DFT results

* B2NAs in C2/m: PBEsol ΔHf -0.1 eV atom⁻¹
* Ta2O5, (010) film, about 13 Å thick: LDA E_vac − E_CBM 5.0 eV
* hexagonal Y4As2S3 in P-6m2, hexagonal: r2SCAN lattice parameter along the a axis 8.264 Å, cell parameter along the c axis 3.892 Å
* monoclinic Ag5HgSn2 in Pm, monoclinic, Pb substituting for Ag (site 5 of 5), 20% Pb: PBEsol near-Fermi-level density of states (DOS, window half-width ≈ 0.4 eV) 0.364 states/eV per atom
* trigonal Ag5In3 in P-3m1, trigonal, Pb substituting for Ag (site 2 of 3), 1 in 20: PBE (remark: doubtful) substitutional energy 0.2 eV
* InAlN2 in Pna21, (010) surface, 10.0 Å film: PBE+D3 E_vac − E_CBM 4.2 eV
* SnZnSe2 in R3m, sheet, 1 layer: PBE+D3(BJ) (remark: doubtful) ionization potential (IP) 6.2 eV
* 4H-GaSe, sheet, 1 layer: HSE06@PBE E_vac − E_CBM 3.4 eV; vs experiment: GaSe (phase not stated): electron affinity 3.35 eV
* trigonal MoSiC2 in P3m1, trigonal, neutral Si vacancy (site 1 of 2), 32-atom cell, from the pure elements: SevenNet-0 (machine-learned potential) E_f 7.4 eV
* orthorhombic MnP in Pnma, orthorhombic, (100) slab, 7.8 Å film: PBE (remark: doubtful) E_vac − EF 4.8 eV
* cubic Hf4CN3 in Pm-3m, cubic: r2SCAN+rVV10 (remark: doubtful: it includes the strain energy of another functional's geometry) E_mix (ref. HfN and HfC, both Fm-3m) -51.92 meV atom⁻¹
* CdSiBi2 in I-42d: r2SCAN lattice parameter along the a axis 6.576 Å, cell parameter along the c axis 12.45 Å, D_calc 6.892 g/cc, nearest-neighbor distance averaged over all atoms 2.751 Å, mean interatomic distance between cadmium and its 4 nearest neighbouring atoms 2.900 Å
* monoclinic SnPtS4 in P2/m, monoclinic, sheet, 2 layers: PBE+D3(BJ) E_vac − E_CBM 4.9 eV
* trigonal ordered In0.5Ga0.5Sb in P3m1, trigonal, (11-20) slab, 4.5 Å film: PBEsol surface energy 0.4 J/m^2
* omega-phase Ti, (11-20) slab, 4.5 Å film: PBEsol near-Fermi-level density of states (DOS, window half-width ≈ 0.2 eV) 2.243 states/eV per atom
* monoclinic ordered GeS0.5Se0.5 in P21/m, monoclinic, sheet, 4 layers: HSE06@PBE E_vac − E_CBM 3.4 eV
* cubic IrCoAl2 in Fm-3m, cubic: RPBE (remark: doubtful: it includes the strain energy of another functional's geometry) ΔHf -0.7 eV atom⁻¹
* tetragonal MnFe2Ni2 in I4mm, tetragonal, Co substituting for Fe (next to 8 Fe and 4 Mn), 10% Co: PBE (remark: doubtful) near-Fermi-level density of states (DOS, window half-width ≈ 0.4 eV) 1.373 states/eV per atom
* tetragonal Na2Ga3 in I4/mmm, tetragonal: PBE (remark: doubtful: it includes the strain energy of another functional's geometry) ΔHf -0.1 eV atom⁻¹
* rhombohedral Ta2BP in R-3m, rhombohedral, (11-20) slab, 10.0 Å film: r2SCAN+rVV10 E_vac − EF 4.5 eV
* D022 TiAl3 in I4/mmm, (100) surface, 7.6 Å film: PBEsol E_vac − EF 4.4 eV
* L12 Fe3Pt in Pm-3m, (111) surface, 6.4 Å film: PW91 E_vac − EF 4.7 eV
* rhombohedral ordered Ga0.5Al0.5P in R3m, rhombohedral, neutral Ga vacancy, 28-atom cell: PBE avg. 1NN radial relaxation around the defect (+ outward, − inward) -0.071 Å, maximum host-atom displacement 0.083 Å
* orthorhombic LaTh3Zn2 in Fmm2, orthorhombic, neutral La vacancy, 24-atom cell: r2SCAN+D3(BJ) near-Fermi-level density of states (DOS, window half-width ≈ 0.4 eV) 1.103 states/eV per atom
* monoclinic ordered W0.5Mo0.5Si2 in P2, monoclinic: TPSS calculated energy separation between the highest filled and lowest empty states 0.000 eV
* Co9Pd5 in P3m1: EAM (force field) elastic constant C44 51.09 GPa
* monoclinic ordered Hf0.125Ti0.875Si in Pm, monoclinic, neutral Ti vacancy (site 6 of 7), 32-atom cell: r2SCAN avg. 1NN radial relaxation around the defect (+ outward, − inward) -0.059 Å, maximum host-atom displacement 0.117 Å
* monoclinic ordered Sc0.75In0.25N in C2/m, monoclinic: PBEsol mean atomic volume 11 Å^3/atom
* ilmenite-type MgGeO3 in R-3, rhombohedral, (0001) slab, 9.3 Å film: HSE06@PBE calculated Eg (direct) 5.399 eV; vs experiment: bulk MgGeO3 (Pbca): optical gap 5.68 eV (polycrystal, 295 K, diffuse reflectance)
* trigonal Si2Sb3AsO14 in P3, trigonal: r2SCAN electron effective mass m* 0.48 mₑ
* hexagonal Mg2PBr in P-6m2, hexagonal: PBEsol electron effective mass m* 0.23 mₑ
* trigonal ordered Cd0.5Hg0.5Se0.5Te0.5 in P3m1, trigonal: Stillinger-Weber (force field) (remark: without LO-TO splitting) highest phonon wavenumber at q = 0 (without LO–TO splitting) 223 1/cm